Simulation summary

HfZrMoPd in P4mm was studied in GGA-PBEsol, where its minimum optical phonon frequency ω_min at the Γ point (imaginary modes negative) equals 88.90 cm^-1, its phonon-limited in-plane resistivity ρab at 300 K equals 19.51 uOhm cm, its c-axis resistivity due to electron-phonon scattering at 300 K equals 23.57 uOhm cm, its electron-phonon mass enhancement parameter λ equals 0.392 and its electron mean free path λ (300 K) equals 7.168 nm. Within WC, HfZn in P4/nmm is found to have a calculated energy gap of 0.00 eV. Within r²SCAN+SOC, WRu3 in I4/mmm is found to have a volume per atom of 14.1 Å³/atom. Within r²SCAN+D3(BJ)-ATM, Sr2AlAsO6 in Fm-3m (-1% [111] uniaxial strain) (remark: without LO-TO splitting) is found to have a highest Γ-point phonon frequency of 815 cm^-1. CaInGe in P3m1 was studied in GGA-PBEsol, where its average DOS within approximately ±0.2 eV of the Fermi level equals 0.346 states/eV per atom, its Fermi velocity averaged over the Fermi surface equals 6.427 10⁵ m/s, its modulus of rigidity (Hill average) equals 26.72 GPa, its polycrystalline Young's modulus (Hill) equals 66.75 GPa, its elastic stiffness coefficient c11 equals 105.1 GPa and its elastic stiffness coefficient c12 equals 33.81 GPa. AlB3P2Sb2 in Cmm2 (at 6 GPa) was studied in HSE (remark: without LO-TO splitting), where its highest Γ-point phonon frequency equals 678 cm^-1. Within r²SCAN+D3(BJ), KSnFI2 in P21/m ((001)-plane biaxial strain: -1.5%) is found to have a volume per atom of 31.3 Å³/atom. alpha-TiPt (+1.12% shear deformation between [100] and [010]) was studied in MEAM (force field) (remark: without LO-TO splitting), where its highest Γ-point phonon frequency equals 303 cm^-1. Within GGA-PBEsol, RuAl2 in Fddd is found to have a volume per atom of 13.8 Å³/atom. Within r²SCAN+SOC, Ti2Cu3Ga in P4/mmm is found to have a magnetic moment per atom of 0.25 μB/atom. NiCuAl2 in P-6m2 was studied in HSE, where its bulk elastic modulus equals 128 GPa. Within GGA-PBEsol, In3BAs3Sb in Pmm2 is found to have a volume per atom of 25.1 Å³/atom. Within LDA, Na2RuO2Cl4 in I4/mmm (remark: without LO-TO splitting) is found to have a highest Γ-point phonon frequency of 904 cm^-1. Cu2HgSiS2Se2 in Fmm2 was studied in GGA-PBEsol, where its harmonic average of the effective mass of holes over crystal directions equals 0.410 m_e, its modulus of rigidity (Hill average) equals 26.94 GPa, its polycrystalline Young's modulus (Hill) equals 72.23 GPa, its νH equals 0.341 and its polycrystalline P-wave velocity equals 4.349 km/s. Ti5Al2 in C2/m (at 6 GPa) was studied in LDA, where its average DOS within approximately ±0.2 eV of the Fermi level equals 0.981 states/eV per atom. TaNbW2C2 in Pm was studied in r²SCAN+rVV10, where its volume per atom equals 13.1 Å³/atom. Within BEEF-vdW, InGa3N3As in P3m1 is found to have a formation energy of -0.04 eV/atom. Within GGA-PBEsol, MoPd3Se8 in R-3 is found to have a formation energy of -0.32 eV/atom. LaIr2B2N in I4/mmm (-0.8% [001] uniaxial strain) was studied in LDA, where its volume per atom equals 12.4 Å³/atom. ordered Sn0.375Si0.375Ge0.25 in Cm was studied in HSE, where its formation energy equals 0.14 eV/atom. Within HSE, NiTi in P21/m (+2.4% shear strain between [100] and [010]) is found to have an average DOS within approximately ±0.2 eV of the Fermi level of 0.267 states/eV per atom, a Fermi velocity averaged over the Fermi surface of 4.038 10⁵ m/s, a strain-induced change in total energy of 2.435 meV per atom and a σ_shear of 2.347 GPa. In4Ni4BiSb3 in P-43m was studied in PET-OMat-S (machine-learned potential), where its bulk elastic modulus equals 77 GPa. SrLaCu2As2 in P-3m1 was studied in PET-OMat-S (machine-learned potential), where its elastic stiffness coefficient c44 equals 42.29 GPa, its νH equals 0.229, its polycrystalline P-wave velocity equals 4.536 km/s, its transverse sound velocity vt of the polycrystalline aggregate equals 2.689 km/s and its elastic Debye temperature θD equals 315.5 K. Ag2In in R3m was studied in GGA-PBEsol, where its c-axis resistivity scaling figure of merit (ρ0λ) equals 10.39 10⁻¹⁶ Ω m². Within LDA, Rb2TeS2 in Cmc21 (remark: without LO-TO splitting) is found to have a highest Γ-point phonon frequency of 303 cm^-1. C15 TaV2 in Fd-3m (-0.8% biaxial strain in the (111) plane) was studied in GGA-PBEsol, where its average DOS within approximately ±0.2 eV of the Fermi level equals 1.450 states/eV per atom, its strain-induced change in total energy equals 0.733 meV per atom and its mean biaxial stress (tension positive) equals -1.418 GPa. Within HSE, CoAuSn in I4/mmm is found to have a formation energy of 0.30 eV/atom. When SrAu2Ge2 (I4/mmm) is measured, the volume is 21.05 Å³/atom (diffraction). SrAu2Ge2 in I4/mmm was studied in WC, where its volume per atom equals 21.9 Å³/atom. ScTi2RuN in I4/mcm was studied in MS0, where its formation energy equals -1.00 eV/atom. Within PET-OMat-S+D3(BJ) (machine-learned potential), ordered Mg0.75Cd0.25Te in P-43m is found to have a minimum optical phonon frequency ω_min at the Γ point (imaginary modes negative) of 33.42 cm^-1. ZnCdGa4O8 in C2/m was studied in GFN1-xTB (tight binding), where its bulk elastic modulus equals 97 GPa. CsBaAs in P4/nmm was studied in PET-OMat-S+D3(BJ) (machine-learned potential), where its bulk elastic modulus equals 17 GPa.